Q: What does HSE06@PBE give for Zn2MoWO8 in I-4?
A: The computed direct band gap is 4.811 eV.

Task: estimate the GW (G0W0 from PBE) result for AgHF2 in R-3m.
Answer: computed electronic band gap 4.56 eV

Q: What does rev-vdW-DF2 give for rhombohedral Co3Ag2F8 in R-3m, rhombohedral?
A: The volume is 14.2 Å³ per atom.

Q: What does MACE-MPA-0 (machine-learned potential) give for monoclinic Ru3PtGeSi3 in Pm, monoclinic?
A: The ΔEf is -0.56 eV/atom.

Q: What does SevenNet-l3i5 (machine-learned potential) give for tetragonal Ni3Pd3CoMn in P-4m2, tetragonal?
A: The ΔEf is -0.07 eV/atom.

Q: What does DFT-LDA give for rhombohedral GaInSc2O6 in R3, rhombohedral (under uniaxial strain of +3% in the [1-100] direction)?
A: The effective mass of electrons is 0.43 m₀.

Q: What does GGA-PBEsol give for tetragonal La2Sb in I4/mmm, tetragonal?
A: The ΔEf is -0.93 eV/atom.
Measurements on La2Sb (I4/mmm) find a formation enthalpy of -1.015 eV/atom (300 K, direct-reaction isoperibol calorimetry).

Task: estimate the GGA-PBEsol result for orthorhombic Ga2CrSc in Pmmm, orthorhombic (lattice fixed to that of ScNbGa2).
Answer: magnetization M 0.63 μB per atom

Q: What does PBE+D3(BJ) give for trigonal Nb4SSe7 in P3m1, trigonal?
A: The ΔEf is -0.88 eV/atom.

Q: What does GGA-PBEsol give for trigonal AlGa2N3 in P3m1, trigonal?
A: The orientationally averaged effective hole mass (harmonic average) is 0.603 m₀.

Task: estimate the SevenNet-l3i5 (machine-learned potential) result for orthorhombic Ta2CaSrO6 in Imm2, orthorhombic (remark: without LO-TO splitting).
Answer: ω_max(Γ) 680 cm⁻¹

Task: estimate the GW (G0W0 from PBE) result for Cu2AlGaO4 in P-3m1.
Answer: computed electronic band gap 2.33 eV
As measured, CuAl0.5Ga0.5O2 (alloy, R-3m) has a band gap of 2.84 eV (optical absorption).

Q: What does AM05 give for trigonal FeSc5N6 in P-3m1, trigonal?
A: The computed electronic band gap is 0.00 eV.

Q: What does PET-MAD-S 1.6 (machine-learned potential) give for Rh2O3(III)-type In2O3 (biaxially strained by +1.5% in the (001) plane)?
A: The strain energy Es is 4.438 meV/atom and the average of the two in-plane principal stresses (tension taken as positive) is 3.735 GPa.

Q: What does SevenNet-l3i5 (machine-learned potential) give for Ga3AlN4 in P3m1?
A: The ΔEf is -0.74 eV/atom.

Task: estimate the SevenNet-l3i5 (machine-learned potential) result for Cs2Pb2H3Br3 in Pmm2 (remark: doubtful: it relaxed to a cell whose proportions differ from the given one's by over 8%).
Answer: ΔEf -0.58 eV/atom